According to DFT-r2SCAN, Li2InGaSe4 [I-4, tetragonal] has a cell volume per atom of 24.8 Å³/atom.
At the PET-OMat-S (machine-learned potential) level, Hf2Ta2CN3 [P4mm] shows a lowest zone-center optical phonon frequency (negative if imaginary) of 83.46 cm^-1.
According to AM05, MgLaAuZn [Imm2, orthorhombic] has a calculated band-gap energy of 0.00 eV.
According to DFT-r2SCAN, W5TiAl2 [P-4m2, tetragonal] has a ρ of 13.75 g/cm³, a mean nearest-neighbour distance of 2.554 Å, a lattice parameter a of 5.005 Å, a c of 4.921 Å and an average distance from the Ti site to its 14 nearest neighbors of 2.896 Å.
At the DFT-HSE06 level, LaNiGe [P4/nmm] shows a calculated band-gap energy of 0.00 eV.
According to DFT-PBEsol, NbTiMo4 [Cmm2, orthorhombic] has a lowest zone-center optical phonon frequency (negative if imaginary) of 69.28 cm^-1, a λ_ep of 0.619 and an electron mean free path λ (300 K) of 6.728 nm.
At the DFT-HSE06 level, CaLa2Ga3 [P4/mmm, tetragonal] shows a bulk modulus K of 48 GPa.
According to DFT-PBEsol, CsKAgSb [P21/m, monoclinic] has a lowest zone-center optical phonon frequency (negative if imaginary) of 42.95 cm^-1.
At the DFT-PBEsol level, Nb3Fe3Ni3InGa2 [Imm2, orthorhombic] shows a formation energy from the elements of -0.20 eV/atom.
At the DFT (LDA) level, ScAlN2 [C2/m, monoclinic] (-1% uniaxial deformation along [100]) shows a calculated smallest valence-to-conduction band gap at the same k-point of 1.624 eV.
At the r²SCAN+D3(BJ) level, delafossite AgAlO2 [R-3m] shows a calculated band-gap energy of 1.90 eV. When AgAlO2 (R-3m) is measured, the band gap is 3.2 eV (3-layer polytype, powder, diffuse reflectance).
According to DFT-PBEsol, Rb6OPo2 [P-3m1, trigonal] has an electron effective mass m* of 0.19 m_e.
According to PET-OMat-S (machine-learned potential), RuTeSe [Pmn21, orthorhombic] has a cell volume per atom of 21.1 Å³/atom.
At the DFT-HSE06 level, Mg3ZnO2S2 [Pmm2, orthorhombic] shows a maximum zone-centre phonon frequency ω_max of the modelled cell of 605.6 cm^-1.
At the DFT-r2SCAN level, Ga4GeO4 [I-4] shows a lowest zone-center optical phonon frequency (negative if imaginary) of 116.8 cm^-1, an orientationally averaged electronic relative permittivity ε_r,∞ of 5.574 and a direction-averaged n(0) of 2.361.
At the AM05 level, Cu2ZnBr4 [P-42m, tetragonal] shows a cell volume per atom of 25.6 Å³/atom.
At the LDA (VWN) level, Ir3InAl2 [P4/mmm, tetragonal] (keeping the Ni3InAl2 lattice) shows a calculated band-gap energy of 0.00 eV.
At the rVV10 level, PtPd5 [P-6m2, hexagonal] shows a calculated band-gap energy of 0.00 eV.
According to DFT (LDA), Ba2Bi2O2Te2S [C2/m, monoclinic] (remark: doubtful: it includes the strain energy of another functional's geometry) has a formation energy from the elements of -1.60 eV/atom.
According to DFT-r2SCAN, Li3Nb2BiO9 [P-3m1, trigonal] has a cell volume per atom of 12.7 Å³/atom.
At the DFT-r2SCAN level, CsYTe2 [R3m, rhombohedral] shows a direction-averaged hole mass m_h (harmonic mean) of 0.441 m_e.
At the r²SCAN+SOC level, Mg2Rh2P [P4/mbm] shows a cell volume per atom of 15.7 Å³/atom.
At the MACE-MPA-0+D3(BJ) (machine-learned potential) level, MgCd2Zn2Se5 [Imm2, orthorhombic] shows an arithmetic mean of the Voigt and Reuss shear moduli of 16.49 GPa, a Young's modulus E in the Hill approximation of 44.75 GPa, a Poisson's ratio from the Hill-averaged bulk and shear moduli of 0.357, an isotropic aggregate V_P of 3.852 km/s, a polycrystalline transverse sound velocity of 1.818 km/s and an elastic Debye temperature θ_D of 206.2 K.
At the DFT-PBEsol level, Ba2CuO2F [R-3m, rhombohedral] shows a cell volume per atom of 21.1 Å³/atom.
According to DFT-PBEsol, CrB-type ZrSi (biaxially strained by +2% in the (010) plane) has a lowest zone-center optical phonon frequency (negative if imaginary) of 148.1 cm^-1.
At the DFT-HSE06 level, ZrWSe3Te [P3m1, trigonal] (remark: doubtful: it includes the strain energy of another functional's geometry) shows a formation energy from the elements of -0.75 eV/atom.
According to PET-MAD-S 1.6 (machine-learned potential), Rb2Na2HgAs2 [R-3m, rhombohedral] has a formation energy from the elements of -0.49 eV/atom.
According to vdW-DF-cx, Al4GaSb4As [Imm2, orthorhombic] has a calculated band-gap energy of 0.73 eV.
According to DFT-r2SCAN, La2AuCu [P4/mmm, tetragonal] has a lowest zone-center optical phonon frequency (negative if imaginary) of 60.04 cm^-1.
At the DFT-PBEsol level, Sr3As2 [P-3m1] (on the lattice of Ca3As2) shows a lowest zone-center optical phonon frequency (negative if imaginary) of 98.52 cm^-1.
At the MACE-MPA-0 (machine-learned potential) level, MgRh5 [P-62m, hexagonal] (biaxially strained by -1% in the (0001) plane) (remark: without LO-TO splitting) shows a maximum zone-center phonon frequency (no LO-TO splitting) of 295 cm^-1.
At the DFT-HSE06 level, Na2InGaS4 [I-42m] shows a calculated band-gap energy of 2.59 eV.